Computed values

BEEF-vdW gives In3 Pd2 Pt1 Ti3 in P-62m a V/N of 18.2 Å3/atom. r2SCAN+rVV10 predicts that Ag1 La1 Ni1 Si2 in P4/nmm has a V/N of 17.6 Å3/atom. r²SCAN predicts that Al6 P5 Sb1 in C2 has a V/N of 21.8 Å3/atom. GGA-PBEsol gives YScInN3 in P4/nmm a V/N of 12.8 Å3/atom. HSE predicts that Br2 Cs1 F2 Rb1 in Cmcm has a V/N of 29.8 Å3/atom. r2SCAN+D3(BJ) predicts that Au1 Cl1 F1 in C2/c has a V/N of 19.6 Å3/atom. rVV10 gives C1 Se2 Ta2 in C2/m a V/N of 17.9 Å3/atom. HSE gives Au1 Hg4 In2 Li1 S8 in Pm a V/N of 25.0 Å3/atom. PET-OMat-S+D3(BJ) (machine-learned potential) gives C3 Ge3 Si1 Sn1 in Cm a V/N of 14.7 Å3/atom. CHGNet 0.3.0 (machine-learned potential) predicts that O6 Ti2 V1 in Pnnm has a V/N of 11.3 Å3/atom. HSE gives Hf1 Ti1 Zr7 in P-6m2 a V/N of 22.2 Å3/atom. r²SCAN gives lanthanum disilicate (La2Si2O7) in C2/m a V/N of 14.7 Å3/atom. As measured, La2Si2O7 (P-1) has a volume of 13.17 Å³/atom (diffraction). r²SCAN gives CaNi2Ga in P63/mmc a V/N of 17.8 Å3/atom. MS0 predicts that Cs2 Rb2 S1 Se4 Te1 in Cm has a V/N of 38.6 Å3/atom. GGA-PBEsol predicts that Ti2Co3NiSi3Ge in P1 has a V/N of 12.8 Å3/atom. GGA-PBEsol predicts that Ag2 Co1 Ni3 Sb8 in Cm has a V/N of 20.6 Å3/atom.